Simulation summary

formula & symmetry & system & functional & remark & VBM depth below vacuum [eV] & expt. \\
\hline
ordered Mg$_{0.5}$Hg$_{0.5}$O & C2/c, No. 15 & (0 0 1) surface plane, 5.3 Å film & DFT-LDA & - & 6.15 & - \\
Zn$_{3}$Se$_{2}$Te & P6$_{3}$mc, No. 186 & (10$\bar{1}$0) surface plane, 3.5 Å film & HSE06 hybrid DFT & - & 5.86 & - \\
K$_{2}$TeBr$_{4}$I$_{2}$ & C2/m, No. 12 & (0 0 1) surface plane, 12.9 Å film & HISS & - & 6.64 & - \\
polar orthorhombic HfO$_{2}$ & Pca2$_{1}$, No. 29 & (1 1 0) surface plane, 3.6 Å film & DFT (PBEsol) & - & 6.39 & - \\
Rb2SrSnTe4 & I-42m & (001) surface, 11.9 Å film & DFT (PBEsol) & - & 5.07 & - \\
Pb5SnSe6 & Amm2 & sheet, 1 layer & r²SCAN+rVV10 & doubtful & 4.41 & - \\
Bi2Si2O7 & C2/m & (110) surface, 11.1 Å film & HSE06 hybrid DFT & - & 7.04 & - \\
Cs$_{2}$IrOCl$_{5}$ & Cmcm, No. 63 & (0 0 1) surface plane, 17.3 Å film & DFT (PBEsol) & - & 6.13 & - \\
AgPbSeF & P4/nmm, No. 129 & (1 0 0) surface plane, 8.2 Å film & DFT (PBEsol) & - & 4.75 & - \\
ZrS$_{2}$ & P2$_{1}$/m, No. 11 & (1 0 0) surface plane, 19.2 Å film & DFT-LDA & - & 6.19 & ZrS2 (P-3m1): ionisation energy = 6.9 eV (single crystal, (001) face, photoemission threshold) \\
ordered W$_{0.5}$Mo$_{0.5}$S$_{2}$ & Cm, No. 8 & 2D form, 2 layers & rev-vdW-DF2 & doubtful & 5.64 & - \\
Sc2GeTe & R3m & (11-20) surface, 5.9 Å film & r2SCAN meta-GGA & - & 3.88 & - \\
GaAlSe$_{3}$ & C2/m, No. 12 & 2D form, 2 layers & vdW-DF-C09 & - & 6.00 & - \\
RbNa$_{2}$Bi & Fm$\bar{3}$m, No. 225 & (1 1 0) surface plane, 16.9 Å film & r2SCAN meta-GGA & - & 2.74 & - \\
RbMgMnCl$_{6}$ & C2, No. 5 & (1 0 0) surface plane, 9.8 Å film & r²SCAN+rVV10 & - & 7.16 & - \\
Li$_{2}$CaI$_{4}$ & C2/m, No. 12 & (1 1 0) surface plane, 13.0 Å film & r2SCAN meta-GGA & - & 6.75 & - \\